Simulation summary

GGA-PBEsol run on TaScO2 [Pnnm], -0.5% equibiaxial strain in (100) finished: lattice constant a = 4.957 Å, lattice parameter b = 6.057 Å, lattice parameter c = 2.816 Å, density ρ = 10.13 g/cc, mean distance to the closest neighbouring atom = 2.227 Å, shortest O–X distance (X in the first shell) = 2.226 Å
PBE+U run on MoFe2Ba3O9 [P6_3/mmc] finished: lattice constant a = 5.790 Å, lattice parameter c = 14.25 Å
PBE+D3(BJ) run on VGaTe4 [P2/m], -1% [001] uniaxial strain finished: lattice constant a = 6.335 Å, lattice parameter b = 3.376 Å, lattice parameter c = 7.199 Å, density ρ = 6.845 g/cc, mean distance to the closest neighbouring atom = 2.712 Å, shortest V–X distance (X in the first shell) = 2.675 Å
GGA-PBE run on ordered Mg0.5Cd0.5Te [P-4m2], -2.4% [001] uniaxial strain finished: lattice constant a = 4.695 Å, lattice parameter c = 6.376 Å, density ρ = 4.631 g/cc, mean distance to the closest neighbouring atom = 2.825 Å, shortest Te–X distance (X in the first shell) = 2.812 Å, longest Te–neighbour distance in the first coordination sphere = 2.863 Å
GGA-PBE run on Ga2BiLaO6 [P4/mmm], at a pressure of 2.5 GPa finished: lattice constant a = 3.893 Å, lattice parameter c = 7.774 Å, density ρ = 8.222 g/cc, mean distance to the closest neighbouring atom = 2.104 Å, shortest Bi–X distance (X in the first shell) = 2.753 Å, longest Bi–neighbour distance in the first coordination sphere = 2.756 Å
GGA-PBEsol run on Cu2La [P6/mmm] finished: lattice constant a = 4.273 Å, lattice parameter c = 3.746 Å, density ρ = 7.455 g/cc, mean distance to the closest neighbouring atom = 2.677 Å, shortest Cu–X distance (X in the first shell) = 2.467 Å, longest Cu–neighbour distance in the first coordination sphere = 2.467 Å [measured: a = 4.346, c = 3.82 Å (300 K, powder X-ray diffraction)]
GGA-PBE run on AuCo3Sb8 [R-3] finished: lattice constant a = 9.170 Å, lattice parameter c = 10.69 Å
GGA-PBE run on Bi2Au4Ba [R-3m], -1% equibiaxial strain in (0001) finished: lattice constant a = 4.881 Å, lattice parameter c = 28.39 Å, density ρ = 11.42 g/cc, mean distance to the closest neighbouring atom = 2.963 Å, shortest Bi–X distance (X in the first shell) = 2.864 Å, longest Bi–neighbour distance in the first coordination sphere = 3.033 Å
GGA-PBEsol run on ordered In0.25Ga0.5Al0.25Sb [Cm], at a pressure of 1.5 GPa finished: lattice constant a = 14.46 Å, lattice parameter b = 4.358 Å, lattice parameter c = 7.538 Å, density ρ = 5.455 g/cc, mean distance to the closest neighbouring atom = 2.642 Å, shortest In–X distance (X in the first shell) = 2.751 Å
PBE+D3(BJ) run on Sn3HfS8 [P2/m], +1% equibiaxial strain in (001) finished: lattice constant a = 6.417 Å, lattice parameter b = 3.681 Å, lattice parameter c = 11.52 Å, density ρ = 4.829 g/cc, mean distance to the closest neighbouring atom = 2.573 Å, shortest Sn–X distance (X in the first shell) = 2.573 Å
GGA-PBEsol run on 15R-SiC [R3m] finished: lattice constant a = 3.076 Å, lattice parameter c = 37.75 Å, density ρ = 3.228 g/cc, mean distance to the closest neighbouring atom = 1.884 Å, shortest interatomic distance involving Si = 1.883 Å [measured: a = 3.073, c = 37.7 Å (15R), density = 3.21 g/cm³ (15R)]
r2SCAN meta-GGA run on In2AlNAs2 [Imm2] finished: lattice constant a = 3.829 Å, lattice parameter b = 4.046 Å, lattice parameter c = 16.42 Å, density ρ = 5.490 g/cc, mean distance to the closest neighbouring atom = 2.330 Å, shortest In–X distance (X in the first shell) = 2.295 Å